Simulation summary

When the (100) facet of orthorhombic CSi$_{3}$ [#42] (10.2 Å film) is calculated with GGA-PBE, the mean distance to the nearest neighbour is 1.893 Å, the distance between the film's outermost nuclei is 8.774 Å and the shortest distance between two atoms is 1.807 Å.
When the (10-10) surface of wurtzite MgTe [P63mc] (7.9 Å film) is calculated with HSE06@PBE, the ionization potential is 6.30 eV.
We ran LDA on the (001) surface of Al4SiO8 [C2/m] (14.8 Å film) (remark: doubtful: it includes the strain energy of another functional's geometry) and found that its surface energy is 2.43 J/m².
When rutile hafnium(IV) oxide is calculated with HSE06@PBE, the calculated band gap is 5.84 eV. Measurements on HfO2 (monoclinic, P21/c) find a band gap of 6.0 eV (approximate).
We ran GGA-PBEsol on a neutral Si monovacancy (next to 1 Mo, 5 Si and 4 W) in orthorhombic tungsten molybdenum silicide (WMoSi$_{4}$) [#67] (36-atom cell) and found that its density of states within about 0.4 eV of the Fermi level is 0.306 states/eV per atom.
When a two-dimensional crystal of monoclinic HfPtSSe$_{3}$ [#6] (1 layer) is calculated with HSE06 (remark: doubtful), the ionization potential is 5.79 eV.
We ran WC on orthorhombic tantalum niobium vanadium nitride (TaNb$_{2}$V$_{3}$N$_{6}$) [#38] and found that its density of states within about 0.4 eV of the Fermi level is 0.313 states/eV per atom.
When the (010) surface of Hg3ZnSe2Te2 [Cm] (4.4 Å film) is calculated with WC, the ionization potential is 5.26 eV.
When a neutral Na monovacancy (site 3 of 3) in monoclinic sodium rhenium oxide (Na$_{5}$ReO$_{6}$) [#12] (36-atom cell) is calculated with AM05, the net spin moment of the cell is 1 μB and the largest spin moment on one atom is 0.188 μB.
We ran PW91 on a substitutional Au impurity at the Pt site in alpha-diplatinum silicide (1 in 16) and found that its density of states within about 0.4 eV of the Fermi level is 0.256 states/eV per atom.
We ran r2SCAN+D3(BJ) on a two-dimensional crystal of CdI2-type stannic selenide (1 layer) and found that its ionization potential is 6.33 eV.
When alpha-Bi2O3 [P21/c] is calculated with GGA-PBEsol, the lattice constant a is 5.864 Å, the lattice constant b is 8.072 Å, the lattice constant c is 7.405 Å, the density is 9.535 g/cm³, the mean distance to the nearest neighbour is 2.181 Å and the β of the conventional cell is 112.2 °. In the lab, it shows a = 5.849, b = 8.164, c = 7.504 Å (alpha, monoclinic, 300 K, synchrotron powder XRD, on the paper's own axes) and a density of 9 g/cm³ (bismite).
We ran r2SCAN+D3(BJ)-ATM on a two-dimensional crystal of monoclinic niobium molybdenum selenide (NbMoSe$_{4}$) [#8] (3 layers) and found that its calculated band gap is 0.00 eV.
We ran r²SCAN on the (001) facet of rock-salt zirconium(IV) carbide (9.4 Å film) and found that its density of states within about 0.2 eV of the Fermi level is 0.134 states/eV per atom.
We ran LAK on monoclinic Ti$_{4}$NbRuC$_{3}$N$_{3}$ [#6] and found that its formation energy is -0.97 eV per atom.
When a freestanding sheet of PdTiMoS6 [Cm, #8] (3 layers) is calculated with r2SCAN+rVV10 (remark: doubtful), the work function is 5.81 eV.
We ran HSE06 on trigonal indium gallium selenide (In$_{3}$GaSe$_{4}$) [#156] and found that its calculated widest gap near the Fermi level is 1.181 eV and its calculated gap between filled and empty levels is 1.181 eV.
When monoclinic SnGeSi$_{2}$O$_{8}$ [#6] is calculated with GGA-PBEsol, the bulk modulus is 246 GPa.
We ran GGA-PBEsol on orthorhombic GeSi$_{11}$ [#25] and found that its calculated widest gap near the Fermi level is 0.432 eV and its calculated gap between filled and empty levels is 0.432 eV.
We ran RPBE on the (100) surface of ZnCl2 [Pna21] (9.6 Å film) and found that its ionization potential is 6.83 eV.
When the (100) facet of orthorhombic In$_{5}$P$_{2}$Sb$_{3}$ [#44] (8.9 Å film) is calculated with HSE03, the ionization potential is 5.11 eV.
When tetragonal TiHf$_{2}$C$_{2}$N [#107] is calculated with RPBE, the density of states within about 0.4 eV of the Fermi level is 0.239 states/eV per atom.
When the (110) surface of L10 MnGa [P4/mmm] (7.6 Å film) is calculated with GGA-PBEsol, the surface energy is 1.74 J/m².
We ran GGA-PBE on the (010) surface of TiSi [Cmmm] (10.5 Å film) and found that its work function is 3.64 eV.